| Formula | Symmetry | Case | Functional | Result | measured |
|---|---|---|---|---|---|
| monoclinic SnGe2O6 | C2 | -1.2% (001) biaxial strain | TPSS | atomic volume 15.5 Å3/atom | - |
| vacancy-ordered double perovskite Cs2TiCl6 | - | - | GGA-PBE | atomic volume 33.4 Å3/atom | volume = 29.64 Å³/atom (diffraction) |
| monoclinic ZrTi2CrC4 | C2/m | -1% (001) biaxial strain | GGA-PBEsol | atomic volume 10.1 Å3/atom | - |
| monoclinic GeSiO4 | C2 | at p = 12 GPa | GGA-PBE | ρ 3.743 g/cm³; average nearest-neighbor distance ⟨d_NN⟩ 1.642 Å; shortest Si nearest-neighbour distance 1.599 Å; d_max from Si to its first coordination shell 1.635 Å; ΔV/V -24.48 % | - |